Computed values

## corundum-type In2O3 (space group R-3c)
HSE06@PBE results
theoretical band gap: 2.64 eV
measured: band gap = 3.0 eV (corundum type, approximate)

## Bi2Sb2SeTe5 (space group Pm), sheet, 1 layer
HSE06@PBE results
theoretical band gap: 1.23 eV

## B₂NP (space group R3m)
DFT (PBEsol) results
remark: doubtful: the gap is so narrow that the bands may be crossed or inverted
theoretical band gap: 0.08 eV

## Ta₂VC₃ (tantalum vanadium carbide), film, in (001) orientation,, ~14 Å slab cut parallel to {110} of the cubic parent structure, with Mo occupying the outermost Ta sites
DFT (PBE) results
theoretical band gap: 0.00 eV

## Pt₅NiSi₃ (platinum nickel silicide) (space group Amm2), (010)-oriented surface, film 16.9 angstroms in thickness
r2SCAN meta-GGA results
theoretical band gap: 0.00 eV

## SiO2 (space group I-4), (110) surface, 6.3 Å film
AM05 results
theoretical band gap: 3.54 eV
measured: bulk SiO2 (phase not stated): band gap = 9.0 eV (300 K)

## VSeTe (space group P-3m1), sheet, 3 layers
PBE+D3(BJ) results
theoretical band gap: 0.00 eV

## WTiC2, (11-20) film, about 8 Å thick ({110} on the underlying cubic axes), with Nb for the outermost Ti
DFT (PBE) results
theoretical band gap: 0.00 eV

## alpha-quartz-type CO₂
DFT (PBE) results
theoretical band gap: 6.27 eV

## Ru3Pt (space group Imm2)
r2SCAN meta-GGA results
theoretical band gap: 0.00 eV

## hcp Sr (101̄0), film 14.5 angstroms in thickness
DFT (PBE) results
theoretical band gap: 0.00 eV
measured: bulk Sr (fcc, Fm-3m): band gap = 0 eV (a metal, no gap)

## zinc-blende SiGe (110), H-capped slab of thickness 15.7 Å
HSE06@PBE results
theoretical band gap: 1.49 eV
measured: Si0.5Ge0.5 (alloy, amorphous): optical gap = 1.45 eV (film, hydrogenated a-Si,Ge:H, about 50 at.% Ge, glow discharge, Tauc plot)

## intermetallic CoPdNi (112̄0) (space group P3m1), film 3.9 angstroms in thickness
vdW-DF2 results
theoretical band gap: 0.00 eV

## ZrPtSn (space group F-43m), (110) surface, 13.6 Å film
r²SCAN+D3(BJ) results
theoretical band gap: 0.00 eV

## In₃PAsSb (space group Cm)
HSE06 hybrid DFT results
theoretical band gap: 0.45 eV

## Rb₂PdC₂ (rubidium palladium carbide) (space group P3̄m1)
DFT (PBE) results
theoretical band gap: 1.53 eV
measured: optical gap = 2.77 eV (at the absorption edge's inflection point, at an unstated temperature, by diffuse reflectance, on a powder)

## LiH (space group Fm-3m), (110) surface, 12.6 Å film
DFT (PBE) results
theoretical band gap: 2.95 eV

## CuAl2-type NiTa₂ (101), film 7.7 angstroms in thickness
r2SCAN meta-GGA results
theoretical band gap: 0.00 eV
measured: bulk NiTa2 (C16, I4/mcm): band gap = 0 eV (a metal, no gap)

## B2 TiZn (space group Pm-3m)
DFT (PBE) results
theoretical band gap: 0.00 eV

## NaC (sodium carbide) (space group I4₁/acd), (110)-oriented surface, film 12.0 angstroms in thickness
HSE06@PBE results
theoretical band gap: 4.43 eV

## Sr2MnO4 (space group I4/mmm), (001) surface, 12.5 Å film
r2SCAN meta-GGA results
remark: not the ground state; doubtful: so small a gap may close between the k-points
theoretical band gap: 0.07 eV

## ZrOSe (100) (space group P4/nmm), film 7.3 angstroms in thickness
HSE06@PBE results
theoretical band gap: 2.20 eV

## SnWS₂Te₂ (110) (space group Imm2), film 10.7 angstroms in thickness
revPBE results
remark: doubtful: the gap is so narrow that the bands may be crossed or inverted
theoretical band gap: 0.12 eV

## BiSbSe2Te (space group R3m)
DFT (PBEsol) results
theoretical band gap: 0.51 eV
measured: BiSbSe2Te (alloy, R-3m): band gap = 0.16 eV (300 K, onset of infrared transmittance)